1. Hf2ON2 (space group P1, No. 1): HSE06 hybrid DFT theoretical E_g 3.0 eV
2. RbTlFe2Cl8 (space group C2/m, No. 12): HSE06 hybrid DFT theoretical E_g 3.3 eV
3. KScGe2Br8 (space group P-1, No. 2): HSE06 hybrid DFT theoretical E_g 3.6 eV
4. β-Cu2HgI4 (space group I-42m, No. 121): HSE06 hybrid DFT theoretical E_g 1.8 eV; vs experiment: Cu2HgI4 (I-42m): band gap 1.96 eV (film, optical measurement)